Computed values

Calculations on CsOH (space group Pnma) with hybrid DFT (HSE06) yield a computed VBM–CBM gap of 5.55 eV.
With hybrid DFT (HSE06), we obtain for NaTeO2Cl (space group P21/m) a volume per atom of 18.6 Å³ per atom.
With DFT (r2SCAN), we obtain for CaPt4Ge2 (space group I4/mcm) (no spin) a volume per atom of 17.9 Å³ per atom.
Calculations on TlRuO3 (space group R-3c) with DFT (r2SCAN) yield a volume per atom of 16.7 Å³ per atom.
Calculations on Cs2In3Br9 (space group P-3m1) with r2SCAN+rVV10 yield a formation energy of -1.29 eV/atom.
Calculations on Li5NS (space group I41md) with r2SCAN+rVV10 yield a mass per unit volume of 1.81 g/cc, an energy relative to the most stable decomposition products of 81 meV atom⁻¹ and a cohesive energy of 3.11 eV/atom.
With DFT (PBE), we obtain for Ni2O3 (space group R-3c) a bulk modulus of 215 GPa.
With r2SCAN+rVV10, we obtain for LuHgAsTe (space group P3m1) a computed VBM–CBM gap of 0.56 eV.
Calculations on LaLuO2F2 (space group R-3m) with DFT (PBE) yield a computed smallest direct band-gap energy Eg,dir of 4.79 eV.
Calculations on Na2AuBi (space group Cmcm) with hybrid DFT (HSE06) yield a computed VBM–CBM gap of 0.64 eV.
In experiments on CoO (Fm-3m), the volume is 9.71 Å³/atom (diffraction). With r2SCAN+U+rVV10, we obtain for zinc-blende CoO (space group F-43m) a volume per atom of 11.7 Å³ per atom.
With DFT (r2SCAN), we obtain for YOsIr (space group Imma) a magnetic moment of 0.00 μB per atom.
Calculations on NaBiF4 (space group P4/mmm) with hybrid DFT (HSE06) yield a volume per atom of 14.4 Å³ per atom.
With DFT (r2SCAN), we obtain for Ti2Rh4GaSb (space group P4/mmm) a magnetic moment of 0.00 μB per atom.
With DFT (r2SCAN), we obtain for Cr2CoAl2Si4 (space group I4/mmm) a largest local moment of 1.16 μB, a μ_0M_s of 0.11 T, an absolute spin polarisation at the Fermi level of 61 % and an E(lowest non-FM order) − E(FM) of 0.0 meV per magnetic atom.
With G0W0@r2SCAN (with r2SCAN's spin-orbit coupling added), we obtain for PbF4 (space group I4/mmm) a computed Eg^dir (G0W0+SOC) of 5.40 eV and a computed ΔEg (direct minus fundamental, SOC-corrected G0W0) of 0.42 eV.